First-principles data

We ran EAM (force field) on TaPd (P4/nmm) (-1.5% biaxial strain in the (001) plane) (remark: doubtful: it relaxed to a cell whose proportions differ from the given one's by over 8%) and found that its energy relative to the unstrained cell is 1.990 meV/atom and its mean in-plane stress, positive in tension is -1.202 GPa. We ran r²SCAN+rVV10 on NiAlSn (F-43m, no. 216) and found that its volume is 16.9 Å³/atom. We ran LDA on V2MoN3 (R32) and found that its density of states within about 0.2 eV of the Fermi level is 0.412 states/eV per atom. When BeAg2GeO4 (I-4) is calculated with r²SCAN, the lattice constant a is 4.955 Å, the lattice constant c is 7.670 Å, the density is 6.374 g/cm³, the mean distance to the nearest neighbour is 1.847 Å and the mean distance from Ag to its 4 nearest neighbours is 2.397 Å. We ran LDA on Sc2GeTe (P63/mmc) (+3.6% uniaxial strain along [11-20], other dimensions held) and found that its density of states within about 0.2 eV of the Fermi level is 0.216 states/eV per atom. We ran optB86b-vdW on HfNb$_4$ (C2/m, no. 12) and found that its calculated band gap is 0.00 eV. When monoclinic Sc6IrRuPt4 (C2/m) is calculated with PET-OMAD-S (machine-learned potential), the bulk modulus is 144 GPa. When B-type Sc$_2$O$_3$ (C2/m, no. 12) (-0.75% uniaxial strain along [001]) is calculated with r²SCAN, the volume is 11.0 Å³/atom. When unstrained Sc2O3 (Ia-3) is measured, the volume is 11.96 Å³/atom (diffraction). We ran HSE06 on Y$_4$InAl (P-6m2, no. 187) and found that its bulk modulus is 57 GPa. We ran PBEsol on BaSrPb (F-43m, no. 216) and found that its longitudinal speed of sound in a polycrystal is 2.645 km/s, its transverse speed of sound in a polycrystal is 1.440 km/s and its elastic Debye temperature is 133.7 K. We ran PBEsol on SrVNO2 (Ima2) and found that its volume is 11.7 Å³/atom. When Al$_4$AsSb$_3$ (I-42m, no. 121) is calculated with PBEsol, the elastic constant C33 is 86.00 GPa, the elastic constant C44 is 39.87 GPa, the highest zone-centre vibration of the computed cell is 346.8 cm⁻¹, the Poisson's ratio (Hill average) is 0.272, the Vickers hardness (empirical estimate) is 4.696 GPa and the longitudinal speed of sound in a polycrystal is 4.892 km/s. When RbLi2ScAs2 (P-3m1) is calculated with PBEsol, the hole mass (harmonic mean over directions) is 0.416 m_e, the shear modulus (Hill average) is 24.31 GPa, the Young's modulus (Hill average) is 59.49 GPa, the elastic constant C11 is 86.61 GPa and the elastic constant C12 is 16.64 GPa. We ran r²SCAN on cubic CdF$_2$ (-0.75% uniaxial strain along [111]) and found that its lattice constant a is 5.401 Å, its density is 6.341 g/cm³, its mean distance to the nearest neighbour is 2.327 Å, its shortest distance from Cd to its first shell of neighbours is 2.327 Å, its longest distance from Cd to its first shell of neighbours is 2.343 Å and its mean transverse strain is 0.302 %. In experiments on unstrained CdF2 (Fm-3m), the density is 6.34 g/cm³ (single crystal). In experiments on unstrained CdF2 (cF12, Fm-3m), a = 5.39 Å. We ran HSE06 on TiP-type ZrAs (P6$_3$/mmc, no. 194) (started as P63/mmc) (remark: doubtful: it includes the strain energy of another functional's geometry) and found that its energy of formation is -1.35 eV/atom. We ran PET-OMAD-S (machine-learned potential) on Ti$_3$Ir (Cmcm, no. 63) and found that its shear modulus (Hill average) is 61.31 GPa, its Young's modulus (Hill average) is 162.8 GPa, its Poisson's ratio (Hill average) is 0.327, its longitudinal speed of sound in a polycrystal is 5.094 km/s, its transverse speed of sound in a polycrystal is 2.582 km/s and its elastic Debye temperature is 348.1 K. Experiment gives Ti3Ir (A15, Pm-3n) a Debye temperature of 238 K. We ran r²SCAN on CaAl$_2$C$_2$ (P-3m1, no. 164) (remark: without LO-TO splitting) and found that its top optical phonon is 598 cm-1. When TaW$_2$Ti (C2/m, no. 12) is calculated with r²SCAN, the volume is 16.4 Å³/atom. We ran HSE12+SOC on Mg4ZnGa (P4/mmm) (remark: doubtful) and found that its density of states within about 0.2 eV of the Fermi level is 0.235 states/eV per atom. When CaMgLi (I4mm, no. 107) is calculated with PET-OMat-S (machine-learned potential), the volume is 27.5 Å³/atom. We ran LDA on VZrPtS6 (P3m1) and found that its density of states within about 0.2 eV of the Fermi level is 0.325 states/eV per atom, its spin polarisation near the Fermi level is 72.54 % and its largest spin moment on one atom is 1.071 μB. We ran r²SCAN on MnSnTaS6 (P3m1) and found that its density of states within about 0.2 eV of the Fermi level is 0.296 states/eV per atom, its spin polarisation near the Fermi level is 28.04 % and its largest spin moment on one atom is 3.305 μB. When VRhSb (F-43m) (at 5 GPa) is calculated with HSE06, the calculated band gap is 0.00 eV. When Ag2AuIn (P4/mmm) is calculated with HISS, the lowest optical phonon at the zone centre (negative if imaginary) is 75.53 cm⁻¹. We ran r²SCAN on CuInSiS4 (I-4) (+1% biaxial strain in the (001) plane) and found that its lowest optical phonon at the zone centre (negative if imaginary) is 83.93 cm⁻¹, its mean electronic relative permittivity is 6.231 and its long-wavelength refractive index (mean over directions) is 2.496. When Hf$_3$ZnCd$_2$Ga$_6$ (C2/m, no. 12) is calculated with r²SCAN, the mean distance from Zn to its 12 nearest neighbours is 2.879 Å and the mean distance from Cd to its 12 nearest neighbours is 2.923 Å. When Hf2ZrTiO8 (Cmm2) (+2.4% biaxial strain in the (001) plane, other dimensions held) is calculated with HSEsol, the calculated band gap is 4.21 eV. When CsBrF2 (R-3m) (+1.5% biaxial strain in the (0001) plane) is calculated with r²SCAN, the lowest optical phonon at the zone centre (negative if imaginary) is 65.49 cm⁻¹, the mean electronic relative permittivity is 2.556, the long-wavelength refractive index (mean over directions) is 1.599 and the birefringence (extraordinary less ordinary index) is 0.228. We ran PBEsol on FeGe2 (I4/mcm) (at 6 GPa) and found that its net moment is 0.33 μB/atom. When WC-type NbN is calculated with optB88-vdW (remark: without LO-TO splitting), the top optical phonon is 512 cm-1. We ran WC on NaGeO$_6$I (P312, no. 149) (remark: doubtful) and found that its hole mass (harmonic mean over directions) is 6.055 m_e. When KTaN$_2$ (I-42d, no. 122) is calculated with r²SCAN, the static permittivity is 11.5.